- Mn (space group P4_132, No. 213): r2SCAN incompressibility 69 GPa; vs lab value: Mn (I-43m): bulk modulus = 131 GPa (powder, X-ray diffraction in a diamond anvil cell to 42 GPa)
- La2Rh2Zn3 (space group C2/m): r2SCAN incompressibility 90 GPa
- C4H8Cl2CoO2 (space group C2/c, No. 15): r²SCAN+rVV10 incompressibility 20 GPa
- Au2IrMg8 (space group C2/m, No. 12): r2SCAN incompressibility 65 GPa
- Ir5Cr (space group Cmmm, No. 65): r2SCAN incompressibility 327 GPa
- ZnRhLa4 (space group F-43m, No. 216): r2SCAN incompressibility 47 GPa
- GaAgSr (space group P-6m2, No. 187): r2SCAN incompressibility 44 GPa
- ordered In0.25Ga0.75Te (space group P6_3mc, No. 186): r²SCAN+rVV10 incompressibility 25 GPa
- NdNiB5O10 (space group P21/c): r²SCAN+U incompressibility 167 GPa
- ZnRh2Mg2 (space group P4/mbm, No. 127): r2SCAN incompressibility 109 GPa
- ferroelectric TaLiO3 (space group R3c, No. 161): r2SCAN incompressibility 133 GPa; vs lab value: bulk modulus = 126.36 GPa (trigonal, 298 K, Hill average of measured adiabatic single-crystal elastic constants)
- Ni7Ge (space group P-6m2, No. 187): r2SCAN incompressibility 208 GPa
- La2Ir2Al (space group Immm): r2SCAN incompressibility 104 GPa
- In2Pt4Y3 (space group C2/m, No. 12): r2SCAN incompressibility 108 GPa
- CoRu2O6 (space group Cmmm): r²SCAN+U incompressibility 218 GPa
- In5Hf4Sc (space group P4/mmm, No. 123): r2SCAN incompressibility 99 GPa
- Nb3TeI7 (space group P3m1): r²SCAN+rVV10 incompressibility 28 GPa
- alpha-CoSO4: r²SCAN+U incompressibility 82 GPa
- Pd9Sn2Te (space group P4/mmm): r2SCAN incompressibility 156 GPa
- Y4NiZn3 (space group P4/mmm): r2SCAN incompressibility 70 GPa
- W2EuKO8 (space group C2/c, No. 15): r2SCAN incompressibility 92 GPa
- Sn2Ti6S (space group P-62m, No. 189): r2SCAN incompressibility 129 GPa
- La2Ag2Zn3 (space group C2/m): r2SCAN incompressibility 62 GPa
- Ga2Co3Er (space group P6/mmm, No. 191): r2SCAN incompressibility 137 GPa
- PdK2Cl4 (space group P4/mmm, No. 123): r²SCAN+rVV10 incompressibility 17 GPa
- Al2Ba3Sb4 (space group Pnma, No. 62): r²SCAN+rVV10 incompressibility 33 GPa
- Bi2PdFeZr2 (space group I-42d, No. 122): r2SCAN incompressibility 124 GPa
- Cr5InSe8 (space group C2/m, No. 12): r2SCAN incompressibility 52 GPa
- AlZn2Ag (space group R3m, No. 160): r2SCAN incompressibility 95 GPa
- ordered Sr0.25Ca0.75F2 (space group Pm-3m, No. 221): r2SCAN incompressibility 85 GPa
- AgAlSe2O8 (space group C2/m, No. 12): r2SCAN incompressibility 52 GPa
- Zn6Mn (space group R-3m, No. 166): r2SCAN incompressibility 86 GPa